rock salt ClLi [Fm-3m], (1 1 0) face, 5.4 Å thick | HSE06@PBE | VBM depth below vacuum 7.33 eV
Br4CrCu [P2/m] | r2SCAN+rVV10 | cell volume per atom 24.2 Å³/atom
FeB-type SiTi [Pnma], (0 0 1) face, 4.9 Å thick | rev-vdW-DF2 | work function 4.55 eV
FePCl [Pmn21], S substituting for Cl, 25% S | DFT (PBE) | a-axis lattice constant 3.266 angstrom | unit cell dimension b 4.903 angstrom | c-axis length 5.513 angstrom | average distance from the impurity site to the 3 nearest atoms 2.308 angstrom | per-atom volume change ΔV/V_0 -5.020 %
AlGeHf4 [I422] | TPSS | density of states within about 0.4 eV of the Fermi energy 0.668 states/eV per atom
AuGaGeSe2Te2 [C2] | HSE06@PBE | calculated band gap E_g 0.88 eV
AlNb6Sn [Pm-3] | PET-OMat-S (machine-learned potential) (remark: doubtful: the cell and its end members may not have kept one structure) | energy of mixing ΔE_mix (reference states: Nb3Al and Nb3Sn, both in space group Pm-3n) 4.968 meV per atom
Al2NP [R-3m] | PET-OMAD-S (machine-learned potential) | ΔH_f -0.56 eV/atom
Bi4SeS [P-3m1], Te substituting for S, 1 in 6 | PBE+D3(BJ) | a-axis lattice constant 4.152 angstrom | c-axis length 23.85 angstrom | average distance from the impurity site to the 3 nearest atoms 3.112 angstrom | per-atom volume change ΔV/V_0 1.624 %
MgO2Zn [R-3m] | PBE+D3(BJ) | calculated band gap E_g 2.61 eV; vs lab value: MgO2Zn (alloy, P63mc): band gap = 4.5 eV (film)
In3AlO6 [R3], neutral Al interstitial, 40-atom cell, from the pure elements | MACE-MPA-0 (machine-learned potential) | formation energy E_f 1.13 eV
zinc blende MgSe, (1 1 0) face, 4.2 Å thick | r2SCAN meta-GGA | surface energy σ 0.47 J m-2
GeSb2Te4 [R3m], sheet, 2 ML | r2SCAN+rVV10 (remark: doubtful) | EA 5.17 eV
Ga2NiS4, manganese atom occupying a gallium lattice site (Mn_Ga) in a sheet, substituted fraction x = 1/8 | PET-OMat-S (machine-learned potential) (remark: not the ground state) | substitution energy 0.22 eV
MnFeTe2 [P-3m1], (10-10) surface, 14.1 Å film | AM05 | work function 4.48 eV
AlAsInP [Cm] | PBEsol+D3(BJ) | calculated band gap E_g 0.83 eV
Si2TaY [Pmc2_1] | SevenNet-0 (machine-learned potential) | ΔH_f -0.60 eV/atom
BaMnO3 [P6_3mc], neutral manganese on the barium site (Mn_Ba), 30-site supercell, all Δμ = 0 relative to the elemental phases | PW91 (remark: doubtful: it includes the strain energy of another functional's geometry) | formation energy E_f 5.43 eV
AlCeSi [I4_1md] | DFT (PBEsol) | net magnetic moment μ 0.29 μB per atom
C3Hf4N [Pm-3m], tantalum atom occupying a hafnium lattice site (Ta_Hf) (next to 6 C), substituted fraction x = 1/16 | DFT (PBEsol) (remark: doubtful: it includes the strain energy of another functional's geometry) | substitution energy 0.51 eV
CoFe4Ni2Pt [P4/mmm], gallium atom occupying a nickel lattice site (Ga_Ni) (next to 8 Fe and 4 Pt), substituted fraction x = 1/8 | DFT (PBEsol) | density of states within about 0.4 eV of the Fermi energy 0.899 states/eV per atom | degree of spin polarisation around E_F -25.15 % | net μ_spin per cell 52.21 μB | largest local magnetic moment (spin contribution) 2.582 μB
rhombohedral Bi, (11-20) face, 6.9 Å thick | DFT (PBE) | surface energy σ 0.38 J m-2; vs lab value: Bi (phase not stated): mean surface energy = 0.5 J/m² (513 K)
δ-AuSn, aluminum atom occupying a tin lattice site (Al_Sn), substituted fraction x = 1/16 | LAK (remark: doubtful) | density of states within about 0.4 eV of the Fermi energy 0.267 states/eV per atom
CaGa2 [P6_3/mmc], neutral calcium vacancy defect (Vac_Ca), supercell of 24 atoms | DFT (PBE) | average outward breathing displacement of the defect's nearest neighbours -0.077 angstrom | maximum host-atom displacement Δr_max 0.154 angstrom